Calculated properties

Q: What does PBE give for the neutral Se_Te defect (site 1 of 3) in triclinic Cd2SeTe (P1) (24-atom cell, from the pure elements) (remark: doubtful: it includes the strain energy of another functional's geometry)?
A: The formation energy is -0.4 eV.

Q: What does HSEsol give for monoclinic Al6P3Sb2As (Pm)?
A: The calculated band gap is 1.3 eV.

Task: estimate the PBE result for the Ga_Zr defect (site 1 of 3) in hexagonal zirconium carbide (ZrC) (P6_3mc) (1 in 18).
Answer: calculated widest gap near the Fermi level 0.663 eV and calculated gap between filled and empty levels 0.000 eV

Task: estimate the r²SCAN result for the neutral Zn_Mg defect in orthorhombic Zn3MgO4 (Pmm2) (32-atom cell, from the pure elements).
Answer: formation energy 2.5 eV

Q: What does PBEsol give for an atomically thin sheet of Si5GeP6 (remark: doubtful: it includes the strain energy of another functional's geometry)?
A: The energy of mixing from GeP and SiP as such sheets is 3.728 meV/atom.

Q: What does PBE give for the (100) surface of Ga2PAs (Pmn21) (5.9 Å film)?
A: The electron affinity is 4.8 eV.

Q: What does PBEsol give for the (110) tetragonal BiLiPd2 surface (P4/mmm) (4.8 Å film)?
A: The work function is 3.9 eV.

Task: estimate the MS2 result for the (001) monoclinic hafnium oxide surface (7.8 Å film) (remark: doubtful: the cells may differ in a second way, such as a distortion that only some of them made, so their differences needn't come from the stated change).
Answer: ionization energy 7.3 eV

Task: estimate the HSE06@PBE result for the (110) surface of thortveitite-type Mg2As2O7 (C2/m) (5.1 Å film).
Answer: calculated smallest direct gap 5.327 eV

Task: estimate the LDA result for the Cd_Cu defect in 3R-copper aluminum oxide (1 in 7).
Answer: calculated widest gap near the Fermi level 1.242 eV and calculated gap between filled and empty levels 0.000 eV

Task: estimate the rev-vdW-DF2 result for an atomically thin sheet of monoclinic Sb4Se3Te3 (C2/m) (1 layer).
Answer: ionization energy 5.3 eV

Task: estimate the PBEsol result for the P_S defect in a sheet of MoSTe (14.3% P) (remark: doubtful).
Answer: ionization energy 4.4 eV

Q: What does r²SCAN+rVV10 give for the Sn_Sc defect in trigonal Ge2Sc2Te5 (P-3m1) (1 in 8)?
A: The calculated widest gap near the Fermi level is 0.855 eV and the calculated gap between filled and empty levels is 0.000 eV.

Q: What does HSE06 give for the (010) surface of brookite TiO2 (Pbca) (9.2 Å film)?
A: The calculated band gap is 4.2 eV.
In experiments on bulk TiO2 (brookite, Pbca), the band gap is 3.2 eV.

Q: What does PBEsol give for rhombohedral TiZrSn2O6 (R3m)?
A: The density is 5.873 g/cm³, the mean distance to the nearest neighbour is 2.005 Å, the lattice constant a is 5.713 Å, the lattice constant c is 14.18 Å and the mean distance from Sn to its 3 nearest neighbours is 2.259 Å.

Task: estimate the revPBE result for the (110) surface of Mo (Im-3m) (17.9 Å film).
Answer: density of states within about 0.2 eV of the Fermi level 0.779 states/eV per atom

Q: What does WC give for a neutral Cu vacancy in CuGaS2 (P3m1) (under -4.5% of biaxial strain in the (0001) plane, 36-atom cell, from the pure elements) (remark: doubtful: it includes the strain energy of another functional's geometry)?
A: The formation energy is -0.1 eV.

Task: estimate the PBE+D3(BJ) result for trigonal Ga2Al2Te2SeS (P3m1).
Answer: hole mass (harmonic mean over directions) 0.309 m_e and energy of mixing from Ga4Te2SeS and Al4Te2SeS in the P3m1 structure 27.48 meV/atom

Q: What does PBEsol give for tetragonal TiLi2GeO5 (P4/nmm)?
A: The lattice constant a is 6.609 Å, the lattice constant c is 4.420 Å, the density is 3.689 g/cm³, the mean distance to the nearest neighbour is 1.808 Å and the mean distance from Ge to its 4 nearest neighbours is 1.756 Å.
In the lab, it shows a = 6.611, c = 4.437 Å (X-ray powder diffraction).

Task: estimate the r²SCAN+D4 result for a (100)-oriented surface of tetragonal lanthanum copper oxyselenide (LaCuOSe) (P4/nmm) (6.0 Å film).
Answer: ionization energy 3.3 eV

Task: estimate the PBE result for the (11-20) trigonal Zn2CaSb2 surface (P-3m1) (9.0 Å film).
Answer: mean distance to the nearest neighbour 2.782 Å, distance between the film's outermost nuclei 7.269 Å and shortest distance between two atoms 2.667 Å

Task: estimate the PET-OMAD-S (machine-learned potential) result for a neutral S vacancy (site 1 of 4) in Zn6S4SeTe (P3m1) (36-atom cell, from the pure elements).
Answer: formation energy 3.9 eV

Task: estimate the PBE result for cubic Cu4Sc3Y (Im-3m).
Answer: density of states within about 0.4 eV of the Fermi level 0.806 states/eV per atom, shear modulus (Hill average) 37.66 GPa, Young's modulus (Hill average) 98.08 GPa, highest zone-centre vibration of the computed cell 203.7 cm⁻¹ and energy of mixing from YCu and ScCu in the Pm-3m structure 23.30 meV/atom

Task: estimate the r²SCAN+rVV10 result for a thin (0001)-oriented layer of lithium niobate (LiNbO3) (about 9 Å thick, with H for the outermost Li).
Answer: ionization energy 8.2 eV

Q: What does LDA give for the (001) cubic palladium diselenide surface (12.4 Å film)?
A: The work function is 5.3 eV.
Measurements on PdSe2 (puckered pentagonal layered, Pbca) find a work function of 4.88 eV (film, 20 layers, Kelvin probe force microscopy).

Task: estimate the PET-OMat-S+D3(BJ) (machine-learned potential) result for the neutral Vac_In defect in tetragonal Al2GaInN4 (P-42m) (64-atom cell, from the pure elements).
Answer: formation energy 6.0 eV

Q: What does PBE give for a thin (010)-oriented layer of cobalt ditelluride (CoTe2) (about 9 Å thick, with Se for the outermost Te)?
A: The work function is 5.0 eV.

Task: estimate the r²SCAN result for the (110) zinc blende aluminum phosphide surface (9.7 Å film).
Answer: electron affinity 4.7 eV

Q: What does r²SCAN give for a thin (0001)-oriented layer of SnCu3 (about 8 Å thick)?
A: The density of states within about 0.2 eV of the Fermi level is 0.269 states/eV per atom.

Task: estimate the BLYP result for the Mo_Mn defect (site 1 of 2) in low-temperature Al11Mn4 (1 in 8) (remark: doubtful: the moment doesn't fit the electron count, so bands are partly filled on this k-mesh).
Answer: net spin moment of the cell 3.111 μB and largest spin moment on one atom 1.573 μB

Task: estimate the r²SCAN result for the neutral Pt_Si defect in orthorhombic Pd2Pt2GeSi (Pmmm) (24-atom cell).
Answer: density of states within about 0.4 eV of the Fermi level 0.371 states/eV per atom

Task: estimate the PBEsol result for the (001) tetragonal Co2Fe3 surface (I4/mmm) (21.1 Å film).
Answer: surface energy 2.9 J/m²